Simulation summary

crystal  space group  theory  K_0 [GPa]  experiment
PdPtGeSi  Pmn2₁  PET-MAD-S 1.6 (machine-learned potential)  146  -
CsZnBAsPO₈  P1  MACE-MPA-0 (machine-learned potential)  26  -
MoGeSi  I4mm  MACE-MPA-0 (machine-learned potential)  189  -
ordered Mg₀.₅Cd₀.₅I₂  C2/m  PET-OMat-S+D3(BJ) (machine-learned potential)  19  -
zinc-blende GeC  F-43m  DFT (LDA)  200  -
ordered PtSe₀.₂₅S₁.₇₅  P3m1  PET-OMat-S+D3(BJ) (machine-learned potential)  63  -
Al₂Ga₂P₃As  Amm2  GFN1-xTB (tight binding)  60  -
ScAl₄GaN₆  Cm  PET-OMAD-S (machine-learned potential)  237  -
MgCd₃Zn₂S₆  C2  DFT (PBEsol)  66  -
iridium  -  optB88-vdW  331  bulk modulus 363 GPa
Ba₂Sn₂Hf₃ZrO₁₂  Cm  MACE-MPA-0+D3(BJ) (machine-learned potential)  148  -
Pt₃Te₃SeS₂  R3  PET-OMat-S (machine-learned potential)  49  -
Ba₆N₂AsP  Fm3̄m  DFT (PBEsol)  43  -
tantalum digermanide  P6₂22  PET-MAD-S 1.6 (machine-learned potential)  140  -
cubic indium nitride  -  DFT (PBE)  121  InN (P63mc): bulk modulus 125.5 GPa (powder, x-ray diffraction in a diamond-anvil cell)
ZrScAg3Hg3  Pm  MACE-MPA-0 (machine-learned potential)  69  -
ordered Sb₂Se₀.₅Te₂.₅  P2/m  PET-OMat-S+D3(BJ) (machine-learned potential)  28  -
Fe₃Co₄  I4mm  MACE-MPA-0 (machine-learned potential)  201  -
BaSrTiSnO6  Pmmm  SevenNet-0+D3(BJ) (machine-learned potential)  156  -
NiPdPt2Co4O8  C2/m  MACE-MPA-0 (machine-learned potential)  174  -
CsKZnS₂O₆  R3m  SevenNet-0 (machine-learned potential)  37  -
In2GaSb3  P3m1  PET-OMAD-S (machine-learned potential)  44  -
YSc₂Al₂N₅  R3m  PET-OMAD-S (machine-learned potential)  202  -
TiTaGe2  Amm2  DFT (PBEsol)  156  -